DFT results

Within PBEsol, Ca3SiO (Imma) is found to have a density of 2.685 g/cm3, a ⟨dNN⟩ of 2.487 Å, a lattice parameter along the a axis of 6.592 Å, a b-axis length of 9.322 Å, a lattice parameter c of 6.615 Å and a mean bond length between the Ca site and its 2 nearest neighbours of 2.342 Å. Experiment gives it a = 6.67, b = 9.43, c = 6.67 Å (powder X-ray diffraction, on the paper's own axes).